HSE06+D3(BJ) predicts that ordered Ta0.5Nb0.5S2 in R3m (1:1 superlattice) has a computed E_gap of 0.00 eV.

BEEF-vdW predicts that LiNbFePb in F-43m has a CBM effective mass of 0.47 mₑ.

DFT (PBEsol) predicts that RbScSeS in Pc (2:2 superlattice) (remark: doubtful) has a hole conductivity effective mass (directional harmonic mean) of 0.491 mₑ.

HSE06 hybrid DFT gives SrCu2O2 in I4_1/amd a CBM effective mass of 0.36 mₑ.

HSE06 hybrid DFT gives MgMnMo2O8 in P-1 (2:2 superlattice) (remark: not the ground state) a computed E_gap of 2.01 eV.

DFT (PBEsol) predicts that MnCo6Pt in Pmm2 (remark: doubtful) has an E_form of 0.02 eV atom⁻¹.

DFT (PBEsol) predicts that ordered Ba0.5Sr0.5O2 in C2/m (1:1 superlattice) (remark: doubtful: two programs disagree under PBEsol) has a cell volume per atom of 15.0 Å³ per atom.

DFT (PBEsol) predicts that NdMnGe in P4/nmm (remark: not the ground state) has an E_form of -0.43 eV atom⁻¹.

r2SCAN+D3(BJ)-ATM+SOC gives ordered Mo1.5W1.5Si in R32 (1:1 superlattice) an electronic density of states near the Fermi level (within about 0.4 eV) of 0.431 states/eV per atom.

PET-MAD-S 1.6 (machine-learned potential) predicts that LaCdSi in I4_1md has an elastic stiffness constant C44 of 29.80 GPa, a maximum zone-centre vibrational frequency of the computational cell of 287.7 1/cm, a Poisson's ratio (Voigt–Reuss–Hill average) of 0.314, an aggregate compressional wave velocity VP of 4.277 km/s, a polycrystalline shear wave velocity of 2.227 km/s and a Debye characteristic temperature from elastic data of 253.1 K.

rev-vdW-DF2 gives Fe2CuCo2NiGa2 in P-4m2 a magnetization M of 0.89 μB per atom.

DFT (PBEsol) gives LaCuSi in P6_3/mmc a bulk elastic modulus of 89 GPa.

r2SCAN+SOC predicts that Ba3PtAu8 in R-3m has an electronic density of states near the Fermi level (within about 0.4 eV) of 0.448 states/eV per atom.

DFT (PBEsol) predicts that ordered Fe2In0.5Ga0.5 in P-3m1 (1:1 superlattice) has a D_calc of 8.712 g/cm³, an average nearest-neighbor distance of 2.496 Å, a cell length a of 4.112 Å, a unit-cell parameter c of 5.309 Å, an In–neighbour distance averaged over the 14 closest atoms of 2.761 Å and a Ga–neighbour distance averaged over the 14 closest atoms of 2.685 Å.

r2SCAN meta-GGA predicts that Sc4As2BiSb in R-3m (2 + 2 superlattice) has a cell volume per atom of 23.3 Å³ per atom.

HSE06 hybrid DFT predicts that TiPdNiAl in F-43m has a computed E_gap of 0.00 eV.

r2SCAN meta-GGA predicts that MgAgAs in P4/nmm has a cell volume per atom of 19.0 Å³ per atom. In experiments on MgAgAs (F-43m), the volume is 20.25 Å³/atom (diffraction).

DFT (PBEsol) predicts that NaPoSeS in P2/c (2:2 superlattice) has an E_form of -0.53 eV atom⁻¹.

HSE06 hybrid DFT predicts that WV4Al in F-43m has a cell volume per atom of 13.9 Å³ per atom.

r2SCAN+rVV10 gives ordered GeS0.25Se0.75 in Pm a CBM effective mass of 0.27 mₑ.

HSE06 hybrid DFT gives Sc4Cu2ZnAl in R-3m an E_form of -0.36 eV atom⁻¹.

PET-OMAD-S (machine-learned potential) predicts that Cd2SiGeN4 in I-4 (1:1 superlattice) has a Debye characteristic temperature from elastic data of 485.9 K.

r2SCAN meta-GGA predicts that Pb3NBi in P63/mmc has a cell volume per atom of 26.3 Å³ per atom.

r2SCAN meta-GGA predicts that Rh4Co2Al3Pt3 in Cmmm (1:1 superlattice) has an electronic density of states near the Fermi level (within about 0.4 eV) of 0.769 states/eV per atom, a degree of spin polarisation around EF of -39.23 % and a largest atomic spin magnetic moment of 1.878 Bohr magnetons.